Computed values

Task: estimate the r2SCAN+rVV10 shifted to the HSE06 gap result for C12H4F6 [C2/c].
Answer: refractive index at long wavelengths 1.76, electronic permittivity 3.10, refractive index at 589 nm 1.81, birefringence at long wavelengths 0.389, birefringence at 589 nm 0.439 and Abbe number 22

Q: What does DFT (r2SCAN) give for C3 Hf4 S1 [P63/mmc]?
A: The permittivity at 633 nm (ε1) is -4.2 and the permittivity at 633 nm (ε2) is 13.

Q: What does r2SCAN+U give for strontium copper manganese oxide (Sr4CuMn2O9) [P1]?
A: The effective density of valence states at 300 K is 4.9e+20 per cm³, the distance to the next valence band of its spin is 0.01 eV and the distance to the valence top of the other spin is 0.64 eV.

Q: What does DFT (r2SCAN) give for the Ca-Pd-Au compound CaPdAu2 [R-3m]?
A: The states at the Fermi level per eV per atom of its element (Ca 3d) is 0.20, the states at the Fermi level per eV per atom of its element (Pd 4d) is 0.18 and the states at the Fermi level per eV per atom of its element (Au 5d) is 0.070.

Task: estimate the DFT (r2SCAN) result for calcium ruthenium arsenide (CaRu2As2) [I4/mmm].
Answer: permittivity at 633 nm (ε1) 5.7 and permittivity at 633 nm (ε2) 17

Q: What does DFT (r2SCAN) give for V4Cr2Ga3N3 [C2/c]?
A: The net magnetic moment is 0.22 μB/atom.

Experiment gives Cu3TaS4 (P-43m) a refractive index of 2.45 (film, at 477 nm, optical interference fringes).
Q: What does r2SCAN shifted to the HSE06 gap give for sulvanite-type copper tantalum sulfide?
A: The refractive index at long wavelengths is 2.46, the electronic permittivity is 6.06, the refractive index at 589 nm is 2.62, the Abbe number is 12, the onset of direct absorption at 1 per μm is 3.46 eV and the theoretical onset above band gap is 0.53 eV.

Task: estimate the r2SCAN+rVV10 result for As2 B1 Cs1 Rb2 [C2/c].
Answer: quadrupole coupling size (Rb) 9.63 MHz, highest NQR line (Rb) 4.88 MHz, field gradient Vzz (B) -2.57 ×10²¹ V/m², field gradient's asymmetry (B) 0.03, quadrupole coupling size (B) 2.52 MHz and highest NQR line (B) 1.26 MHz